DFT results

At the DFT-HSE06 level, In3Ga5N8 (space group Pm) shows a theoretical widest gap near the Fermi level of 1.845 eV and a theoretical gap between filled and empty levels of 1.845 eV.
According to TASK, neutral Cd_Sr in Cs2SrCdCl6 (space group Fm-3m) (40-atom supercell) has a theoretical widest gap near the Fermi level of 4.936 eV and a theoretical gap between filled and empty levels of 4.936 eV.
According to DFT-HSE06, neutral V_P (site 1 of 2) in BaMnP2O7 (space group P-1) (44-atom supercell) has a theoretical widest gap near the Fermi level of 2.253 eV, a theoretical gap between filled and empty levels of 2.253 eV, a net spin moment of the cell of 15 μB and a largest spin moment on one atom of 3.488 μB.
At the DFT-HSE06 level, Se substituting for O (next to 1 Nb) in InNbO4 (space group P2/c) (1 in 16) shows a theoretical widest gap near the Fermi level of 3.582 eV and a theoretical gap between filled and empty levels of 3.582 eV.
At the HISS level, Mg3Cd3Zn2O8 (space group C2/m) shows a theoretical widest gap near the Fermi level of 3.702 eV and a theoretical gap between filled and empty levels of 3.702 eV.
According to SCAN+rVV10, N_O (3-fold site) in strontium pyrotantalate (Sr2Ta2O7) (space group C2/m) (1 out of 21) has a theoretical widest gap near the Fermi level of 2.494 eV and a theoretical gap between filled and empty levels of 1.345 eV. In experiments on undoped Sr2Ta2O7 (Cmcm), the band gap is 4.6 eV (powder).
According to PBE0-1/3, Cr_Zn in stannite Cu2ZnSiTe4 (space group I-42m) (1 out of 4) (remark: doubtful: the run may have ended in a false, metastable or unconverged electronic or spin state) has a theoretical widest gap near the Fermi level of 0.883 eV and a theoretical gap between filled and empty levels of 0.000 eV. In the lab, undoped Cu2ZnSiTe4 (tetragonal, I-42m) shows a band gap of 1.47 eV.
At the DSH level, Re_Ge (site 1 of 3) in triclinic CaGe2O5 (1 out of 8) shows a theoretical widest gap near the Fermi level of 4.191 eV, a theoretical gap between filled and empty levels of 4.191 eV, a net spin moment of the cell of 3 μB and a largest spin moment on one atom of 1.797 μB.
According to HSEsol, Na_Ti in tetragonal strontium titanate (1 out of 8) has a theoretical widest gap near the Fermi level of 2.728 eV, a theoretical gap between filled and empty levels of 0.000 eV, a net spin moment of the cell of 3 μB and a largest spin moment on one atom of 0.351 μB. When SrTiO3 (perovskite, I4/mcm) is measured, the band gap is 3.25 eV (single crystal, 8 K, time-gated photoluminescence).
According to r²SCANh, cesium diuranate (Cs2U2O7) (space group C2/m) has a theoretical widest gap near the Fermi level of 2.950 eV and a theoretical gap between filled and empty levels of 2.950 eV.
At the DFT-r2SCAN level, Si_Al (site 4 of 4) in Al2BP2As (space group P3m1) (1 out of 16) (remark: doubtful) shows a theoretical widest gap near the Fermi level of 0.745 eV.
According to N12, Ti_V in K3VO8 (space group I-42m) (1 out of 4) has a theoretical widest gap near the Fermi level of 1.567 eV and a theoretical gap between filled and empty levels of 0.047 eV.